With DFT (r2SCAN), we obtain for a thin film exposing the (10-10) face of ScAuSn (slab thickness of about 8 Å, indexed in the ordered cell, Au atoms nearest the surface replaced with Pd) a theoretical band gap of 0.00 eV. With hybrid DFT (HSE06), we obtain for InGa3Al2N6(10-10) surface (#157) (14.5 Å thick film) a theoretical band gap of 3.15 eV. With DFT-PBEsol, we obtain for Co6PdNi(11-20) surface (#156) (3.8 Å thick film) a theoretical band gap of 0.00 eV. Calculations on the (001) surface of SrAgTaS4 (P21/m) (7.7 Å film) with HISS+SOC yield a theoretical band gap of 3.45 eV. Calculations on AlGa4N3As2 (#1) with hybrid DFT (HSE06) yield a theoretical band gap of 1.65 eV. With optPBE-vdW, we obtain for LaTa2Fe3(110) surface (#123) (4.3 Å thick film) a theoretical band gap of 0.00 eV. Calculations on the (10-10) surface of HfTaN2 (P-3m1) (7.7 Å film) with HSE12s yield a theoretical band gap of 0.00 eV. With DFT-PBEsol, we obtain for Ti2Pt3Ni3 (#47) a theoretical band gap of 0.00 eV. With BLYP, we obtain for potassium hexafluoroplatinate(V) (#166) a theoretical band gap of 0.00 eV. Calculations on the (10-10) surface of TaIrRh (P63/mmc) (11.4 Å film) with rMS-RPBEl yield a theoretical band gap of 0.00 eV. With DFT (LDA), we obtain for tetragonal germanium phosphide(110) surface (12.5 Å thick film) a theoretical band gap of 0.00 eV. Experiment gives bulk GeP (C2/m) a band gap of 0.9 eV. Calculations on SrMnGe(100) surface (#129) (7.9 Å thick film) with DFT-PBEsol yield a theoretical band gap of 0.00 eV. With BLYP, we obtain for CaRuSn(100) surface (#129) (9.0 Å thick film) a theoretical band gap of 0.00 eV. With hybrid DFT (HSE06), we obtain for Co3Ge4 (#12) a theoretical band gap of 0.00 eV. Calculations on Ca2Pd6Ge3(10-10) surface (#189) (6.3 Å thick film) with hybrid DFT (HSE06) yield a theoretical band gap of 0.00 eV. With HSE12, we obtain for AlB2P2As(100) surface (#119) (6.9 Å thick film) a theoretical band gap of 0.38 eV.